When TeO2 in Fdd2 (at 10 GPa) is calculated with DFT (r2SCAN) (remark: without LO-TO splitting), the highest zone-center phonon is 758 cm-1. Experimentally, TeO2 (P41212) has a highest zone-centre phonon of 786 cm⁻¹ (at 85 K, by Raman scattering, on a single crystal). We ran DFT-PBEsol on TiMo3Ru4 in P-6m2 (remark: without LO-TO splitting) and found that its highest zone-center phonon is 248 cm-1.